Computed values

Formula  Symmetry  expt.  Functional  Remark  Energy of formation [eV per atom]
Ag$_{2}$Pd$_{3}$Mg  P$\bar{3}$m1  -  PET-OMat-S (machine-learned potential)  -  -0.3
K$_{4}$Br$_{2}$IClF$_{4}$  Amm2  -  PBEsol+D3  doubtful: it includes the strain energy of another functional's geometry  -2.0
AuPd$_{2}$W$_{3}$Hf$_{6}$  Cmmm  -  HSE06 hybrid DFT  -  -0.3
CoW$_{2}$  Cmmm  -  PET-OMat-S (machine-learned potential)  -  0.2
GaAl$_{2}$NiSr$_{2}$  P$\bar{6}$m2  -  DFT-LDA  -  -0.3
Zn$_{2}$Ca$_{2}$SiAs  P$\bar{6}$m2  -  HSE06 hybrid DFT  -  -0.6
HfPd2Ag  I4/mmm  -  GGA-PBEsol  -  -0.6
BaNiSn2Ge  I4mm  -  HSE06 hybrid DFT  -  -0.5
SnOsVLi  F$\bar{4}$3m  -  GGA-PBEsol  -  -0.2
Ag$_{5}$YSb  P4/mmm  -  SevenNet-0 (machine-learned potential)  doubtful: it relaxed to a cell whose proportions differ from the given one's by over 8%  -0.1
CsVF3  Pm-3m  -  r²SCAN+D3(BJ)  -  -3.1
HfCoGe2Si2  R3m  -  SevenNet-l3i5 (machine-learned potential)  -  -0.3
PtSnTe$_{4}$  Imma  -  GGA-PBEsol  -  -0.2
barium selenate (BaSeO$_{4}$)  I4$_{1}$/amd  BaSeO4 (Pnma): formation enthalpy -1150 kJ/mol  vdW-DF-cx  doubtful: it includes the strain energy of another functional's geometry  -1.8
Nb$_{2}$TaN  C2/m  -  DFT-LDA  doubtful: it includes the strain energy of another functional's geometry  -0.8
half-Heusler IrHfAs  -  -  GGA-PBEsol  -  -0.9